NICl$_6$ in P$\bar{4}$2$_1$m, #113 by M08-SO -> calculated min. direct gap 5.490 eV
fergusonite YNbO4 in C2/c by PBEsol -> calculated min. direct gap 3.739 eV [experiment: band gap 4.55 eV (monoclinic fergusonite, powder, UV-vis diffuse reflectance)]